formula & symmetry & system & measured & theory & remark & result \\
\hline
iridium cobalt silicide (IrCoSi4) & P4/mmm, tetragonal & - & - & SevenNet-l3i5 (machine-learned potential) & doubtful: it relaxed to a cell whose proportions differ from the given one's by over 8% & polycrystalline shear modulus in the Voigt-Reuss-Hill approximation 32.70 GPa; isotropic Young's modulus in the Voigt–Reuss–Hill (VRH) scheme 91.84 GPa; elastic modulus C11 172.5 GPa; elastic modulus C12 147.4 GPa; elastic modulus C13 150.2 GPa; elastic modulus C33 214.9 GPa \\
intermetallic CuCo2 & P-3m1, trigonal & - & - & EAM (force field) & - & polycrystalline shear modulus in the Voigt-Reuss-Hill approximation 60.82 GPa; isotropic Young's modulus in the Voigt–Reuss–Hill (VRH) scheme 160.8 GPa; elastic modulus C11 261.5 GPa; elastic modulus C12 111.3 GPa; elastic modulus C13 83.99 GPa; elastic modulus C33 276.5 GPa \\
Cs2FI & R-3m, rhombohedral & - & - & PET-MAD-S 1.6 (machine-learned potential) & - & polycrystalline shear modulus in the Voigt-Reuss-Hill approximation 6.53 GPa; isotropic Young's modulus in the Voigt–Reuss–Hill (VRH) scheme 17.01 GPa; elastic modulus C11 20.77 GPa; elastic modulus C12 10.41 GPa; elastic modulus C13 11.88 GPa; elastic modulus C33 19.90 GPa \\
CuAsF4 & Cmmm & - & - & PET-MAD-S 1.6 (machine-learned potential) & - & polycrystalline shear modulus in the Voigt-Reuss-Hill approximation 13.67 GPa; isotropic Young's modulus in the Voigt–Reuss–Hill (VRH) scheme 38.56 GPa; isotropic Poisson ratio (VRH) 0.411; longitudinal wave speed cL in a polycrystal 4.536 km s⁻¹; S-wave velocity of the polycrystalline material 1.766 km s⁻¹; Debye temperature derived from elastic moduli 250.1 K \\
greenockite (CdS) & - & - & shear modulus 15 GPa (hexagonal, polycrystal, 293 K), Young's modulus 45 GPa, C11 90.7 GPa, C12 58.1 GPa (hexagonal, single crystal), C13 47.9 GPa, C33 93.6 GPa & Stillinger-Weber (force field) & - & polycrystalline shear modulus in the Voigt-Reuss-Hill approximation 41.72 GPa; isotropic Young's modulus in the Voigt–Reuss–Hill (VRH) scheme 101.9 GPa; elastic modulus C11 118.8 GPa; elastic modulus C12 34.38 GPa; elastic modulus C13 30.01 GPa; elastic modulus C33 123.2 GPa \\
Hg5S3SeTe & R3m, rhombohedral & - & - & Stillinger-Weber (force field) & - & polycrystalline shear modulus in the Voigt-Reuss-Hill approximation 18.97 GPa; isotropic Young's modulus in the Voigt–Reuss–Hill (VRH) scheme 51.26 GPa; elastic modulus C11 82.75 GPa; elastic modulus C12 44.60 GPa; elastic modulus C13 42.93 GPa; elastic modulus C33 91.47 GPa \\
InGaAsBi & Pmm2, orthorhombic & - & - & PBEsol & - & polycrystalline shear modulus in the Voigt-Reuss-Hill approximation 20.20 GPa; isotropic Young's modulus in the Voigt–Reuss–Hill (VRH) scheme 53.09 GPa; isotropic Poisson ratio (VRH) 0.314; longitudinal wave speed cL in a polycrystal 3.379 km s⁻¹; S-wave velocity of the polycrystalline material 1.760 km s⁻¹; Debye temperature derived from elastic moduli 189.1 K \\
SrAlGeH & P3m1, trigonal & - & - & PBE & - & polycrystalline shear modulus in the Voigt-Reuss-Hill approximation 38.06 GPa; isotropic Young's modulus in the Voigt–Reuss–Hill (VRH) scheme 90.06 GPa; elastic modulus C11 128.0 GPa; elastic modulus C12 32.70 GPa; elastic modulus C13 18.14 GPa \\
zinc zirconium bismuth arsenide (Zn4ZrBi2As2) & P4/mmm, tetragonal & - & - & MACE-MPA-0 (machine-learned potential) & - & polycrystalline shear modulus in the Voigt-Reuss-Hill approximation 13.99 GPa; isotropic Young's modulus in the Voigt–Reuss–Hill (VRH) scheme 38.37 GPa; elastic modulus C11 65.38 GPa; elastic modulus C12 41.67 GPa; elastic modulus C13 39.20 GPa; elastic modulus C33 78.73 GPa \\
ordered PbSe0.5Te0.5 & R-3m, rhombohedral & - & - & PBEsol & - & polycrystalline shear modulus in the Voigt-Reuss-Hill approximation 28.42 GPa; isotropic Young's modulus in the Voigt–Reuss–Hill (VRH) scheme 71.46 GPa; elastic modulus C11 85.66 GPa; elastic modulus C12 23.84 GPa; elastic modulus C13 38.20 GPa \\
Sn4SSeTe2 & Pm, monoclinic & - & - & PET-OMAD-S (machine-learned potential) & - & polycrystalline shear modulus in the Voigt-Reuss-Hill approximation 21.09 GPa; isotropic Young's modulus in the Voigt–Reuss–Hill (VRH) scheme 51.93 GPa; isotropic Poisson ratio (VRH) 0.231; longitudinal wave speed cL in a polycrystal 3.106 km s⁻¹; S-wave velocity of the polycrystalline material 1.837 km s⁻¹; Debye temperature derived from elastic moduli 199.7 K \\
zirconium molybdenum nitride (ZrMoN2) & R-3m, rhombohedral & - & - & PET-OMAD-S (machine-learned potential) & - & polycrystalline shear modulus in the Voigt-Reuss-Hill approximation 83.36 GPa; isotropic Young's modulus in the Voigt–Reuss–Hill (VRH) scheme 227.7 GPa; elastic modulus C11 386.9 GPa; elastic modulus C12 265.0 GPa; elastic modulus C13 207.6 GPa; elastic modulus C33 405.3 GPa \\
Zr2TiMoSi8 & P2 & - & - & MACE-MPA-0 (machine-learned potential) & - & polycrystalline shear modulus in the Voigt-Reuss-Hill approximation 97.87 GPa; isotropic Young's modulus in the Voigt–Reuss–Hill (VRH) scheme 245.9 GPa \\
NaCuCl2 & P4/mmm & - & - & PET-OMat-S (machine-learned potential) & - & polycrystalline shear modulus in the Voigt-Reuss-Hill approximation 14.19 GPa; isotropic Young's modulus in the Voigt–Reuss–Hill (VRH) scheme 37.82 GPa; elastic modulus C11 54.57 GPa; elastic modulus C12 28.38 GPa; elastic modulus C13 27.82 GPa; elastic modulus C33 61.03 GPa \\
ordered Sn0.375Si0.625 & Pm, monoclinic & - & - & PET-OMat-S (machine-learned potential) & - & polycrystalline shear modulus in the Voigt-Reuss-Hill approximation 31.12 GPa; isotropic Young's modulus in the Voigt–Reuss–Hill (VRH) scheme 79.18 GPa \\
Pt2Pd2GeSi3 & Pm & - & - & PET-OMAD-S (machine-learned potential) & - & polycrystalline shear modulus in the Voigt-Reuss-Hill approximation 59.99 GPa; isotropic Young's modulus in the Voigt–Reuss–Hill (VRH) scheme 160.5 GPa \\
BaPb2P2 & P-3m1 & - & - & PBEsol & - & polycrystalline shear modulus in the Voigt-Reuss-Hill approximation 15.34 GPa; isotropic Young's modulus in the Voigt–Reuss–Hill (VRH) scheme 39.77 GPa; elastic modulus C11 69.90 GPa; elastic modulus C12 24.78 GPa; elastic modulus C13 17.10 GPa; elastic modulus C33 44.51 GPa \\
KNaH2O2 & Pm, monoclinic & - & - & MACE-MPA-0 (machine-learned potential) & - & polycrystalline shear modulus in the Voigt-Reuss-Hill approximation 6.58 GPa; isotropic Young's modulus in the Voigt–Reuss–Hill (VRH) scheme 16.36 GPa; isotropic Poisson ratio (VRH) 0.243; longitudinal wave speed cL in a polycrystal 3.332 km s⁻¹; S-wave velocity of the polycrystalline material 1.941 km s⁻¹; Debye temperature derived from elastic moduli 258.6 K \\
In2CS & R3m, rhombohedral & - & - & SevenNet-l3i5+D3(BJ) (machine-learned potential) & - & polycrystalline shear modulus in the Voigt-Reuss-Hill approximation 31.16 GPa; isotropic Young's modulus in the Voigt–Reuss–Hill (VRH) scheme 82.28 GPa; elastic modulus C11 142.3 GPa; elastic modulus C12 59.47 GPa; elastic modulus C13 36.07 GPa; elastic modulus C33 140.7 GPa \\
hexagonal-diamond Ge & P63/mmc & started as lonsdaleite & Ge (Fd-3m): shear modulus 54.8 GPa, Young's modulus 130 GPa & PBE & - & polycrystalline shear modulus in the Voigt-Reuss-Hill approximation 43.36 GPa; isotropic Young's modulus in the Voigt–Reuss–Hill (VRH) scheme 104.9 GPa; elastic modulus C11 123.1 GPa; elastic modulus C12 29.73 GPa; elastic modulus C13 23.93 GPa; elastic modulus C33 141.8 GPa \\
rock-salt InN & - & with the lattice vectors of ScN & - & LDA & - & polycrystalline shear modulus in the Voigt-Reuss-Hill approximation 157.8 GPa; isotropic Young's modulus in the Voigt–Reuss–Hill (VRH) scheme 409.9 GPa; elastic modulus C11 581.3 GPa; elastic modulus C12 219.0 GPa; elastic modulus C44 143.9 GPa \\
tungsten cobalt phosphide (W4CoP) & P4/mcc, tetragonal & - & - & MACE-MPA-0 (machine-learned potential) & - & polycrystalline shear modulus in the Voigt-Reuss-Hill approximation 106.8 GPa; isotropic Young's modulus in the Voigt–Reuss–Hill (VRH) scheme 283.8 GPa; elastic modulus C11 424.3 GPa; elastic modulus C12 244.0 GPa; elastic modulus C13 201.2 GPa; elastic modulus C33 358.7 GPa \\
Ti2NbTa2C5 & Imm2 & - & - & PET-OMAD-S (machine-learned potential) & - & polycrystalline shear modulus in the Voigt-Reuss-Hill approximation 159.4 GPa; isotropic Young's modulus in the Voigt–Reuss–Hill (VRH) scheme 399.3 GPa; isotropic Poisson ratio (VRH) 0.253; longitudinal wave speed cL in a polycrystal 7.082 km s⁻¹; S-wave velocity of the polycrystalline material 4.074 km s⁻¹; Debye temperature derived from elastic moduli 614.0 K \\
manganese nickel silver antimonide (Mn2NiAgSb2) & R3m, rhombohedral & - & - & PET-OMat-S (machine-learned potential) & - & polycrystalline shear modulus in the Voigt-Reuss-Hill approximation 25.32 GPa; isotropic Young's modulus in the Voigt–Reuss–Hill (VRH) scheme 69.00 GPa; elastic modulus C11 116.2 GPa; elastic modulus C12 68.97 GPa; elastic modulus C13 63.33 GPa; elastic modulus C33 129.8 GPa \\